{"compound": "Cu1 K1 O1", "space_group": "Cmcm, orthorhombic", "method": "PBEsol", "volume [Å³/atom]": 21.0, "lab value": "Cu1 K1 O1 (I-4m2): volume 19.82 Å³/atom (diffraction)"}